Simulation summary

Crystal	Space group	Case	Theory	Remark	Result	experiment
ZrTiSe2Te2	P2/m, No. 10	-	HSE06+D3(BJ)	-	mean density of states in a window of roughly ±0.2 eV centred on EF 0.163 states/eV per atom; GH 29.69 GPa; Young's modulus (Voigt–Reuss–Hill average) 70.73 GPa; Poisson's ratio (Hill) 0.191	-
Y2HfNbSi2	P-4m2, No. 115	-	DFT-PBEsol	-	mean density of states in a window of roughly ±0.2 eV centred on EF 0.919 states/eV per atom; GH 47.84 GPa; Young's modulus (Voigt–Reuss–Hill average) 124.2 GPa; second-order elastic constant C11 139.6 GPa; second-order elastic constant C12 106.5 GPa; second-order elastic constant C13 59.90 GPa	-
CsHF	C2/m, No. 12	-	PET-MAD-S 1.6 (machine-learned potential)	-	GH 5.62 GPa; Young's modulus (Voigt–Reuss–Hill average) 14.92 GPa; Poisson's ratio (Hill) 0.328; isotropic aggregate VP 2.438 km s⁻¹; isotropic aggregate VS 1.234 km s⁻¹; θD^el 144.9 K	-
Mg3Cu2In	P4/mmm, No. 123	(001) in-plane biaxial strain of +1.5%, no out-of-plane cell relaxation	DFT-PBEsol	-	lowest zone-center optical phonon frequency (negative if imaginary) 54.96 1/cm	-
aluminium orthophosphate (AlPO4)	Cmmm, No. 65	using the AlAsO4 cell parameters	HSE12	-	theoretical band gap Eg 4.19 eV	unstrained AlPO4 (phase not stated): optical gap 8.1 eV
platinum monogermanide (PtGe)	P213, No. 198	-	DFT-r2SCAN	-	atomic volume 16.5 Å^3/atom	PtGe (Pnma): volume 16.08 Å³/atom (diffraction)
Y3SeS2F3	R32, No. 155	-	DFT-PBEsol	-	direction-averaged hole mass mh (harmonic mean) 0.512 m_0; GH 50.10 GPa; Young's modulus (Voigt–Reuss–Hill average) 129.9 GPa; highest Gamma-point phonon wavenumber of the calculated cell 379.4 1/cm; mixing energy relative to YSeF and YSF in the P-6m2 structure 6.721 meV atom⁻¹; Poisson's ratio (Hill) 0.297	-
HfNiSi	P4/nmm, No. 129	-	PBEsol+DMFT	-	largest paramagnetic-state d-shell local moment at long times 0.094 μB; instantaneous d-shell moment (maximum over sites) 0.993 μB; ratio of the quasiparticle effective mass to the band mass 1.200	-
YAlN2	C2/m, No. 12	-	DFT-PBEsol	-	static k value 13.2	-
HfZrNiSi3	Amm2, No. 38	-	DFT-r2SCAN	-	atomic volume 16.2 Å^3/atom	-
WPtNi2	I-4m2	-	DFT-r2SCAN	-	crystal density 16.03 g/cm³; average distance from each atom to its closest neighbor 2.583 Å; a 3.652 Å; cell parameter along the c axis 7.707 Å; average Pt-site bond length (12 nearest neighbors) 2.631 Å	-
Ba4SbBr5	Immm, No. 71	-	revM06	-	theoretical band gap Eg 3.14 eV	-
La4Pd3O8	I4/mmm, No. 139	+0.8% (001) biaxial strain	DFT-HSE06	-	mean density of states in a window of roughly ±0.4 eV centred on EF 0.132 states/eV per atom; energy relative to the unstrained structure 2.433 meV atom⁻¹; mean in-plane normal stress in the tension-positive convention 3.303 GPa	-
Ti3NbSi8	Cm	-	DFT-r2SCAN	-	ΔEf -0.52 eV per atom	-
Sn3PbF4Br4	Cm	-	rVV10	-	GH 8.50 GPa; Young's modulus (Voigt–Reuss–Hill average) 22.56 GPa; highest Gamma-point phonon wavenumber of the calculated cell 323.1 1/cm; mixing energy relative to SnFBr and PbFBr in the P21/m structure -1.600 meV atom⁻¹; Poisson's ratio (Hill) 0.327; isotropic aggregate VP 2.561 km s⁻¹	-
MgPb3S2Se2	Pmm2	-	SCAN	doubtful: it includes the strain energy of another functional's geometry	ΔEf -0.78 eV per atom	-